Formula & Symmetry & Theory & Result & observed \\
\hline
LaMg$_{11}$Zn & C2/m, monoclinic & r2SCAN meta-GGA & EFG V$_{zz}$ (La) 2.36 ×10²¹ V/m²; η of the EFG at La 0.04; magnitude of C$_{Q}$(La) 11.8 MHz; highest NQR transition frequency for La 2.52 MHz; EFG V$_{zz}$ (Zn) 1.42 ×10²¹ V/m²; η of the EFG at Zn 0.92 & - \\
tetragonal CeNbO$_{4}$ & - & r2SCAN+U & theoretical E$_{gap}$ 1.56 eV & CeNbO4 (monoclinic fergusonite, C2/c): band gap = 3.25 eV (powder, 300 K, diffuse reflectance) \\
Rb$_{3}$ZnSn$_{4}$ & Pmmn, orthorhombic & r2SCAN meta-GGA & number of 4p electrons per rubidium atom in filled states 6.0; rubidium 4p band centre (filled states only, Fermi level at zero) -13.12 eV; number of 3d electrons per zinc atom in filled states 10; zinc 3d band centre (filled states only, Fermi level at zero) -7.96 eV; number of 5s electrons per tin atom in filled states 1.7; tin 5s band centre (filled states only, Fermi level at zero) -7.27 eV & - \\
EuI$_{2}$ & Pnma, orthorhombic & r2SCAN+rVV10 & electron band mass 0.79 m₀ & - \\
Sc$_{3}$TiRh$_{4}$ & P4/mmm, tetragonal & r2SCAN meta-GGA & real part of the relative permittivity at 633 nm -2.3; Im(ε) at 633 nm 12 & - \\
Hf4AlC3 & P63/mmc & r2SCAN meta-GGA & plasma frequency 3.37 eV; Fermi velocity v$_{F}$ (rms) 6.25 ×10⁵ m/s; electrical resistivity times electron MFP 27.2 ×10⁻¹⁶ Ω m²; minimum plasma frequency 1.90 eV; largest intraband plasma frequency 3.90 eV; ρ × λ (best axis) 20.5 ×10⁻¹⁶ Ω m² & - \\
CoPTe & Pmn21 & r2SCAN meta-GGA & EFG V$_{zz}$ (Te) 21.4 ×10²¹ V/m²; η of the EFG at Te 0.76 & - \\
ZrS$_{4}$Cl$_{6}$ & P-1, triclinic & r2SCAN with spin–orbit coupling & VB spin splitting 0.00 meV; valence-band spin-splitting coefficient α 0.00 eV Å; magnitude of the conduction-band spin splitting 0.00 meV; conduction-band spin-splitting constant α 0.00 eV Å & - \\